SeOI2 in P21/c (at 1 GPa) was studied in HSE06+D3(BJ), where its calculated energy band gap equals 1.89 eV. AuBr3 in P21/c (on the lattice of AuCl3) was studied in evGW0@r2SCAN, where its calculated E_g^dir equals 1.653 eV. MgAlAsSe in R3m, No. 160 was studied in PET-OMat-S (machine-learned potential), where its compression modulus equals 54 GPa. Sr3Bi2 in P-3m1 was studied in DFT-PBEsol, where its calculated energy band gap equals 0.19 eV. Within DFT-PBEsol, ZnSiO3 in Ibam, No. 72 (uniaxial [001] strain of +2%, laterally clamped) is found to have a frequency of the lowest Γ-point optical mode (negative values denote imaginary frequencies) of 37.27 cm-1, a one-third of the trace of the high-frequency dielectric tensor of 2.749 and a n_avg (long-wavelength limit, mean over directions) of 1.658. In the lab, unstrained ZnSiO3 (amorphous) shows a refractive index of 1.65 (at 589 nm). HgCdTe2 in P63mc was studied in PET-OMAD-S (machine-learned potential), where its V/N equals 34.4 Å³ per atom. Within DFT (LDA), V3Mo5 in Im-3m is found to have a DOS near E_F (about ±0.2 eV) of 0.522 states/eV per atom. TiGa7 in Fm-3m (on the lattice of TiAl7) was studied in DFT-r2SCAN, where its DOS near E_F (about ±0.2 eV) equals 0.476 states/eV per atom. PdNi2Cu2In in P3m1, No. 156 was studied in WC, where its DOS near E_F (about ±0.2 eV) equals 0.592 states/eV per atom. Within DD-r2SCANH, C10H6Tl2F4N4 in C2/m is found to have a calculated energy band gap of 4.12 eV. Within PBEsol+DMFT, Mn3Fe3PtCo in P4mm, No. 99 (biaxially strained by -0.75% in the (001) plane) is found to have a largest screened d-shell local moment in the paramagnetic phase of 1.226 μ_B, an instantaneous d-shell moment (maximum over sites) of 2.267 μ_B and a m*/m_band of 2.410. Within DFT-HSE06, ZrNi4Sb in F-43m (+1.2% biaxial strain in the (001) plane) is found to have a magnetic moment of 0.20 μ_B/atom. Within DFT-r2SCAN, MnCo3Pd2Ni2 in P-4m2, No. 115 (remark: without LO-TO splitting) is found to have an ω_max(Γ) of 257 cm-1. Within MACE-MPA-0 (machine-learned potential), La6As2P3Te in C2/m, No. 12 (remark: without LO-TO splitting) is found to have an ω_max(Γ) of 236 cm-1. Ir2Pb in Pnma, No. 62 was studied in DFT-r2SCAN, where its V/N equals 17.2 Å³ per atom. Ta3Nb7 in C2/m was studied in DFT-r2SCAN, where its V/N equals 18.0 Å³ per atom. CsSnPBr6 in P312 was studied in DFT-PBEsol, where its formation energy from the elements equals -0.92 eV/atom. Within HSE12s, AgAlS2 in Pna21, No. 33 (uniaxial strain ε = +1.5% along [001]) is found to have a calculated E_g^dir of 3.417 eV, an energy relative to the unstrained structure of 1.309 meV per atom and a σ (uniaxial, tension positive) of 1.322 GPa. Experiment gives unstrained AgAlS2 (chalcopyrite, I-42d) a band gap of 3.13 eV. Within MACE-MPA-0 (machine-learned potential), MoRh2Co in Cmcm, No. 63 is found to have a V/N of 13.5 Å³ per atom. Hf6MnAsP in P-6, No. 174 (FM state) was studied in DFT-HSE06, where its calculated energy band gap equals 0.00 eV. Within PBEsol+DMFT, NbRuCoAl in Pmmm, No. 47 is found to have a largest screened d-shell local moment in the paramagnetic phase of 0.486 μ_B, an instantaneous d-shell moment (maximum over sites) of 1.708 μ_B and a m*/m_band of 1.600. SmB5C in P4mm was studied in SevenNet-l3i5 (machine-learned potential), where its V/N equals 9.7 Å³ per atom. Within rVV10, GeH3Br in Cmc21, No. 36 is found to have a V/N of 16.9 Å³ per atom. Pd3NiAu2 in P4/mmm (spins ferromagnetic) was studied in DFT (LDA), where its calculated energy band gap equals 0.00 eV. Within HSE06+D3(BJ), C3H9ISn in P21/m is found to have a frequency of the lowest Γ-point optical mode (negative values denote imaginary frequencies) of 26.19 cm-1. Within HSE06+D3, CO2 in P42/mnm (remark: doubtful: two programs disagree under rVV10) is found to have a V/N of 15.2 Å³ per atom. Experimentally, CO2 (Pa-3) has a volume of 14.82 Å³/atom (150 K, diffraction). HfTi3C2Se2 in P3m1, No. 156 was studied in MS-PBEl, where its formation energy from the elements equals -1.11 eV/atom. Ca3Fe2O5I2 in I4/mmm, No. 139 was studied in DFT-PBEsol (remark: doubtful), where its formation energy from the elements equals -2.03 eV/atom. Ta3W3Mo2 in Immm, No. 71 (uniaxial strain ε = +1.2% along [001]) was studied in WC, where its DOS near E_F (about ±0.2 eV) equals 0.482 states/eV per atom. Within PET-OMat-S+D3(BJ) (machine-learned potential), Ag2SiSeTe2 in Cmc21, No. 36 (biaxially strained by +0.8% in the (100) plane) is found to have an energy relative to the unstrained structure of 0.472 meV per atom and a half-trace of the in-plane stress tensor (compression negative) of 0.343 GPa. Within DFT-r2SCAN, Hf2MoWO10 in Pm, No. 6 (biaxially strained by -0.5% in the (001) plane) is found to have an energy relative to the unstrained structure of 0.877 meV per atom and a half-trace of the in-plane stress tensor (compression negative) of -1.889 GPa. Within DFT-PBEsol, FeIn5 in I4/mcm, No. 140 is found to have a frequency of the lowest Γ-point optical mode (negative values denote imaginary frequencies) of 36.74 cm-1.